Simulation summary

Al2AsBi (C222); revTPSS; formation energy: -0.11 eV atom⁻¹
ordered Cs0.25Rb0.25Na0.5Br0.25Cl0.75 (Cm); DFT (r2SCAN); formation energy: -2.09 eV atom⁻¹
MnLi5 (Cmmm); DFT-PBEsol (remark: not the ground state); formation energy: 0.27 eV atom⁻¹
wurtzite MgTe (P63mc); DFT (r2SCAN); formation energy: -1.06 eV atom⁻¹ [lab value: formation enthalpy -208 kJ/mol, or -1.08 eV/atom (powder, tabulated experimental enthalpy)]
BaZn2GeGa (I4mm); DFT (LDA); formation energy: -0.41 eV atom⁻¹
Pt3MoSe2Te6 (P3m1); SCAN+rVV10; formation energy: -0.14 eV atom⁻¹
KLiSe (P4/nmm); PET-OMat-S (machine-learned potential); formation energy: -1.22 eV atom⁻¹
Ir4NiAu (P4/mmm); MACE-MPA-0 (machine-learned potential); formation energy: 0.15 eV atom⁻¹
CoRh2Ni3Zn6 (Immm); DFT (r2SCAN); formation energy: -0.26 eV atom⁻¹
Ti3Sb (Pm-3m); RPA@r2SCAN; formation energy: -0.40 eV atom⁻¹
LaPtP (P-6m2); mBEEF; formation energy: -1.49 eV atom⁻¹
BaScMg (Imma); PET-MAD-S 1.6 (machine-learned potential); formation energy: 0.14 eV atom⁻¹